[r²SCAN+U shifted to the HSE06 gap] CaBiFeO5 [P21/c]: long-wavelength refractive index = 2.00, high-frequency dielectric constant = 4.00, refractive index at 589 nm = 2.11, zero-frequency electronic birefringence Δn(0) = 0.169, optical anisotropy Δn (589 nm) = 0.220, direct-transition absorption onset at α = 1 × 10⁴ cm⁻¹ = 2.68 eV
[r2SCAN meta-GGA] MnRh2 [Pnma]: mean Bader charge on manganese atoms = 0.81 e, mean Bader charge on rhodium atoms = -0.41 e
[r²SCAN+U] AlTi2O5 [Cmcm]: shear modulus = 83.3 GPa, elastic modulus = 219 GPa, Poisson's ratio = 0.32, mass per unit volume = 3.86 g/cm^3, bulk modulus = 198 GPa, elastic anisotropy index Aᵁ = 0.49
[r2SCAN meta-GGA] Ca3Rh2Cu [P4/mmm]: rhodium electric field gradient (Vzz) = 2.52 ×10²¹ V/m², Rh quadrupolar asymmetry parameter ηQ = 0.00, copper electric field gradient (Vzz) = -0.90 ×10²¹ V/m², Cu quadrupolar asymmetry parameter ηQ = 0.00, size of the Cu NMR quadrupolar coupling CQ = 4.79 MHz, position of the highest-frequency peak in the copper NQR spectrum = 2.39 MHz
[r2SCAN meta-GGA] Cs2Mg3H8 [C2/m]: effective hole mass parallel to b = 0.73 m₀, hole effective mass mh* at 8° from [001] = 2.9 m₀, mh* (8° from a*) = 7.0 m₀
[r2SCAN meta-GGA] CrRhPt2 [P4/mmm]: magnetization M = 0.59 μB per atom
[r²SCAN+rVV10] Sn2P2O7 [P-1]: conduction-band effective mass = 0.95 m₀
[r2SCAN meta-GGA] La2ScAg [Imm2]: mean Bader charge on lanthanum atoms = 0.61 e, mean Bader charge on scandium atoms = 0.52 e, mean Bader charge on silver atoms = -1.69 e
[r²SCAN+rVV10] BaH2I [Fmmm]: electron effective mass along the a axis = 0.43 m₀, electron mass parallel to the b-axis = 0.43 m₀, conduction-band effective mass along c = 8.4 m₀
[r2SCAN meta-GGA] Ca2Ag5F12 [P-1]: elastic constant C24 = -13.0 GPa, elastic constant C25 = 4.8 GPa, elastic constant C26 = 0.2 GPa, elastic constant C34 = -7.7 GPa, elastic constant C35 = 5.2 GPa, elastic constant C36 = 7.0 GPa
[r²SCAN+rVV10] C18H20CuN2O4 [P-1]: electron m* at 20° relative to the a–b plane normal = 18 m₀, conduction-band effective mass at 9° from the a axis = 48 m₀
[r²SCAN+U+rVV10] K4Mn3Cl10 [I4/mmm]: hole effective mass in the ab plane = 7.3 m₀, c-axis hole mass mh,c = 3.9 m₀
[r²SCAN+rVV10] C8H12F6N4O6S2Zn [P-1]: effective mass of holes in the a direction = 8.2 m₀
[r²SCAN+U] Ca2V(PO4)(P2O7) [P21/c]: magnetic moment on the vanadium atom = 1.55 Bohr magnetons
[r2SCAN meta-GGA] Zr2Rh5Si [Pbam]: plasma energy ħω_p = 2.69 eV, Fermi-surface rms average of vF = 3.09 ×10⁵ m/s, resistivity–mean free path product (ρλ) = 22.4 ×10⁻¹⁶ Ω m², smallest principal plasma frequency = 2.16 eV, maximum Drude plasma frequency = 3.29 eV, figure of merit ρλ along the optimal transport axis = 14.7 ×10⁻¹⁶ Ω m²
[r2SCAN meta-GGA] DyRu3B2 [P6/mmm]: shortest Ru–B distance = 2.18 angstrom, closest Dy–Dy contact distance = 3.02 angstrom
[r2SCAN meta-GGA] Pd6CuGa2 [P42/mnm]: elastic constant C11 = 275 GPa, elastic constant C12 = 114 GPa, elastic constant C13 = 144 GPa, elastic constant C33 = 231 GPa, elastic constant C44 = 57.9 GPa, elastic constant C66 = 14.0 GPa
[r²SCAN+rVV10] C12H24Cl4CuN6O8S2 [P-1]: effective valence band density of states (300 K) = 6.9e+20 per cm³, energy offset ΔE to the next same-spin valence band = 0.09 eV, energy separation between the spin-up and spin-down valence-band maxima = 0.00 eV
[r2SCAN meta-GGA] SrSeO3 [P21/m]: mean Bader charge on strontium atoms = 1.69 e, mean Bader charge on selenium atoms = 1.99 e, mean Bader charge on oxygen atoms = -1.23 e
[r2SCAN meta-GGA] Pt8Ga2Si [C2/m]: spectral reflectance R(λ) at 450 nm = 54 %, spectral reflectance R(λ) at 550 nm = 58 %, spectral reflectance R(λ) at 633 nm = 58 %, spectral reflectance R(λ) at 650 nm = 58 %
[r2SCAN meta-GGA] SrFeZr2N4 [Cmcm]: mean atomic volume = 13.1 A^3/atom
[r²SCAN+rVV10] C18H10S2 [P21/c]: mean atomic volume = 10.2 A^3/atom [measured: volume = 10.55 Å³/atom (120 K, diffraction)]
[r2SCAN meta-GGA] Co2Ni2Ir5 [C2/m]: normalized volume derivative of the magnetic moment, (V/M)(dM/dV) = 1.71, bulk modulus = 282 GPa
[r2SCAN meta-GGA] ordered Mg1.5Zn3.5Ag [R-3m]: silver electric field gradient (Vzz) = -3.03 ×10²¹ V/m², Ag quadrupolar asymmetry parameter ηQ = 0.00